{"formula": "ScInS₂", "sg": "P6₃/mmc, No. 194", "case": "-1% biaxial strain parallel to (10-10)", "xc": "HSE", "c lattice constant [Å]": 14.79, "density ρ [g cm⁻³]": 4.172, "average nearest-neighbor distance ⟨dNN⟩ [Å]": 2.715, "smallest first-neighbour distance of indium [Å]": 3.123, "longest center-to-vertex distance in the In coordination polyhedron [Å]": 3.143, "out-of-plane strain normal to (10-10) [%]": 0.596}
{"formula": "zircon-type ScPO4", "sg": "I41/amd", "case": "+1.6% uniaxial strain along [100]", "xc": "r²SCAN", "c lattice constant [Å]": 5.778, "density ρ [g cm⁻³]": 3.645, "average nearest-neighbor distance ⟨dNN⟩ [Å]": 1.640, "smallest first-neighbour distance of scandium [Å]": 2.162, "longest center-to-vertex distance in the Sc coordination polyhedron [Å]": 2.260, "mean lateral strain ε_lat [%]": -0.232, "measured": "unstrained ScPO4 (tetragonal, I41/amd): a = 6.578, c = 5.79 Å, density 3.7 g/cm³"}
{"formula": "MnCo₄Al₅", "sg": "P4/mmm, No. 123", "case": "uniaxially strained by -0.75% along [100]", "xc": "GGA-PBEsol", "c lattice constant [Å]": 14.49, "density ρ [g cm⁻³]": 6.169, "average nearest-neighbor distance ⟨dNN⟩ [Å]": 2.450, "smallest first-neighbour distance of aluminum [Å]": 2.440, "longest center-to-vertex distance in the Al coordination polyhedron [Å]": 3.160, "mean lateral strain ε_lat [%]": 0.228}
{"formula": "C₁₄H₂₄Si₂", "sg": "C2/m, No. 12", "xc": "HSE06+D3", "remark": "doubtful: two programs disagree under rVV10", "c lattice constant [Å]": 5.582, "measured": "a = 14.083, b = 10.649, c = 5.723 Å (single crystal, 173 K, single-crystal X-ray diffraction, on the paper's own axes)"}
{"formula": "ZrSeS", "sg": "P-4m2, No. 115", "case": "uniaxially strained by +1% along [100]", "xc": "r²SCAN", "c lattice constant [Å]": 10.59, "density ρ [g cm⁻³]": 4.408, "average nearest-neighbor distance ⟨dNN⟩ [Å]": 2.601, "smallest first-neighbour distance of zirconium [Å]": 2.547, "longest center-to-vertex distance in the Zr coordination polyhedron [Å]": 2.726, "mean lateral strain ε_lat [%]": -0.219}
{"formula": "mercury chromite (HgCr₂O₄)", "sg": "I4₁/amd, No. 141", "case": "-3% biaxial strain parallel to (100)", "xc": "r²SCAN", "c lattice constant [Å]": 8.364, "density ρ [g cm⁻³]": 7.705, "average nearest-neighbor distance ⟨dNN⟩ [Å]": 2.007, "smallest first-neighbour distance of mercury [Å]": 2.161, "longest center-to-vertex distance in the Hg coordination polyhedron [Å]": 2.181, "out-of-plane strain normal to (100) [%]": 3.235, "measured": "unstrained HgCr2O4 (cubic F, Fd-3m): density 7540 kg/m³"}
{"formula": "ScPd₂Ga₄", "sg": "R-3m, No. 166", "case": "uniaxially strained by +2% along [11-20]", "xc": "r²SCAN", "c lattice constant [Å]": 21.32, "density ρ [g cm⁻³]": 7.597, "average nearest-neighbor distance ⟨dNN⟩ [Å]": 2.583, "smallest first-neighbour distance of gallium [Å]": 2.544, "longest center-to-vertex distance in the Ga coordination polyhedron [Å]": 3.014, "mean lateral strain ε_lat [%]": -0.673}
{"formula": "CsHI2", "sg": "I4/mcm", "case": "-1.5% uniaxial strain along [100]", "xc": "HSE", "c lattice constant [Å]": 9.975, "density ρ [g cm⁻³]": 3.665, "average nearest-neighbor distance ⟨dNN⟩ [Å]": 2.431, "smallest first-neighbour distance of iodine [Å]": 1.908, "longest center-to-vertex distance in the I coordination polyhedron [Å]": 1.908, "mean lateral strain ε_lat [%]": 0.538}